Calculated properties

Task: estimate the DFT-PBEsol result for LiMgH3 (R3c).
Answer: V/N 9.2 Å3/atom

Task: estimate the vdW-DF3-opt2 result for SrLaCu2As2 (P-3m1).
Answer: V/N 21.6 Å3/atom

Task: estimate the PET-MAD-S 1.6 (machine-learned potential) result for La2TaNbS8 (C2).
Answer: V/N 23.6 Å3/atom

Task: estimate the PET-OMat-S (machine-learned potential) result for Co2FeCu7 (Pm).
Answer: V/N 11.6 Å3/atom

Task: estimate the DFT-HSE06 result for Ti3Pt3GeSi2 (Imm2).
Answer: V/N 16.9 Å3/atom

Task: estimate the HSE06+D3(BJ) result for Sn3S5Se (P31m) (-0.75% biaxial strain parallel to (0001)).
Answer: V/N 22.1 Å3/atom

Task: estimate the DFT-r2SCAN result for CaMnS2O8 (C2/m).
Answer: V/N 12.9 Å3/atom

Q: What does SevenNet-l3i5 (machine-learned potential) give for Zr6InAl (Pm-3)?
A: The V/N is 21.7 Å3/atom.

Q: What does DFT-HSE06 give for NaMnCl3 (R-3) (+1.5% biaxial strain in the (11-20) plane)?
A: The V/N is 24.2 Å3/atom.
Measurements on unstrained NaMnCl3 (R-3) find a volume of 23.36 Å³/atom (diffraction).

Task: estimate the BLYP result for Ba2MgTe2Cl2 (I4/mmm).
Answer: V/N 39.0 Å3/atom

Q: What does PET-OMat-S (machine-learned potential) give for MnFeSi4 (P4/mmm)?
A: The V/N is 12.8 Å3/atom.

Task: estimate the DFT-HSE06 result for LaAuGa6 (P4/mmm).
Answer: V/N 19.9 Å3/atom

Task: estimate the DFT-r2SCAN result for MgBe5S2Te4 (P3m1).
Answer: V/N 21.4 Å3/atom

Task: estimate the SevenNet-0 (machine-learned potential) result for MnRh2Ti (Fm-3m).
Answer: V/N 14.6 Å3/atom

Q: What does r2SCAN+D4 give for ZnIn3AsS4 (P1)?
A: The V/N is 25.2 Å3/atom.

Task: estimate the DFT-PBEsol result for NbPd5Zn (P4/mmm).
Answer: V/N 15.3 Å3/atom

Q: What does MACE-MPA-0 (machine-learned potential) give for Y2ZrZn3 (C2/m)?
A: The V/N is 21.2 Å3/atom.

Q: What does HISS give for W2TiSiC4 (P3m1) (+2% biaxial strain parallel to (0001))?
A: The V/N is 12.2 Å3/atom.

Task: estimate the vdW-DF2 result for Ta2VIr3Rh3Zn3 (Imm2).
Answer: V/N 15.7 Å3/atom

Task: estimate the PET-MAD-S 1.6 (machine-learned potential) result for Ba2SrSO6 (Fm-3m).
Answer: V/N 13.6 Å3/atom

Task: estimate the DFT (LDA) result for Sn4Te4SeS (P2/m).
Answer: V/N 27.5 Å3/atom

Task: estimate the DFT-r2SCAN result for YO2 (Immm).
Answer: V/N 13.5 Å3/atom
As measured, YO2 (P21/c) has a volume of 17.16 Å³/atom (diffraction).

Task: estimate the SCAN+rVV10 result for GeSiS2Se2 (C2).
Answer: V/N 24.5 Å3/atom

Task: estimate the HISS result for ZrCoZn (Cmcm) (under uniaxial strain of -0.8% in the [001] direction).
Answer: V/N 15.0 Å3/atom

Q: What does DFT-r2SCAN give for Ti4CN3 (Pmmm)?
A: The V/N is 9.7 Å3/atom.

Q: What does optB86b-vdW give for Ti3S2Se4 (P-3m1)?
A: The V/N is 20.5 Å3/atom.

Task: estimate the DFT-PBEsol result for ferroelectric LiTaO3 (R3c) (at 10 GPa).
Answer: V/N 9.8 Å3/atom
In the lab, LiTaO3 (R3c) at ambient pressure shows a volume of 10.56 Å³/atom (diffraction).

Q: What does DFT-PBEsol give for Cu2HgTe2 (Pmmn)?
A: The V/N is 21.3 Å3/atom.

Q: What does r2SCAN-L give for Hf2PdNi3Al2 (P-4m2)?
A: The V/N is 14.5 Å3/atom.

Task: estimate the DFT-PBEsol result for Ga4Sb3P (P-43m).
Answer: V/N 26.2 Å3/atom

Q: What does DFT-HSE06 give for Ba2Ag6AlGa3 (P-6m2)?
A: The V/N is 22.5 Å3/atom.

Q: What does DFT-PBEsol give for SnO2 (tin dioxide) (Pnma)?
A: The V/N is 13.3 Å3/atom.
When SnO2 (P42/mnm) is measured, the volume is 11.92 Å³/atom (diffraction).